Simulation summary

Task: estimate the rev-vdW-DF2 result for the (010) face of N3NbTiZr in Imm2 (film thickness 4.4 Å).
Answer: work function 2.99 eV

Task: estimate the PBE result for the (100) face of B31 nickel monosilicide (film thickness 5.1 Å).
Answer: work function 4.73 eV
When NiSi (Pnma) is measured, the work function is 4.82 eV.

Task: estimate the PBE result for the (110) face of niobium (film thickness 6.9 Å).
Answer: work function 4.67 eV
Experiment gives it a work function of 4.96 eV (single crystal, (110) face, Kelvin probe force spectroscopy).

Q: What does PBEsol give for the (10-10) face of STe2Zr3 in R32 (film thickness 9.2 Å)?
A: The work function is 3.66 eV.